Simulation summary

crystal & symmetry & method & mean atomic volume [Å³/atom] & lab value \\
\hline
D03-ordered Fe3Al & - & HSE06+D3 & 12.2 & - \\
cubic spinel CdIn2O4 & - & r²SCAN+D4 & 13.8 & volume 13.75 Å³/atom (diffraction) \\
gamma-Sn3N4 & - & r²SCAN+rVV10 & 13.1 & - \\
HoPt3 & #221 & HSEsol & 16.4 & volume 16.78 Å³/atom (diffraction) \\
Sr4V2O4(Se2O5)(SeO3)4 & #43 & PBEsol & 14.8 & volume 14.90 Å³/atom (296 K, diffraction) \\
Cu3CdTi4O12 & #204 & r²SCAN0 & 9.9 & volume 10.09 Å³/atom (diffraction) \\
GdC2 & I4/mmm & rev-vdW-DF2 & 14.3 & - \\
CsDyZnTe3 & #63 & revPBE & 39.7 & volume 35.46 Å³/atom (153 K, diffraction) \\
rock salt YS & - & LDA & 19.9 & volume 20.65 Å³/atom (diffraction) \\
Ba2ZnWO6 & #225 & PBE+D3 & 13.5 & volume 13.37 Å³/atom (diffraction) \\
Pb3BiV3O12 & #9 & HSEsol & 16.1 & - \\
CdI2-type MgI2 & - & vdW-DF2 & 37.8 & volume 34.18 Å³/atom (150 K, diffraction) \\
D024 ZrPd3 & - & PET-OMat (a learned potential that was trained on PBE), at its own relaxed structure and not DFT's & 16.3 & volume 15.74 Å³/atom (diffraction) \\
BaGd2ZnO5 & #62 & HSE06+D3 & 13.8 & volume 14.34 Å³/atom (diffraction) \\
CsYCdSe3 & #63 & rev-vdW-DF2 & 31.1 & volume 30.91 Å³/atom (153 K, diffraction) \\
SrMgSnSe4 & #43 & HSE06+D3 & 27.3 & volume 28.47 Å³/atom (293 K, diffraction) \\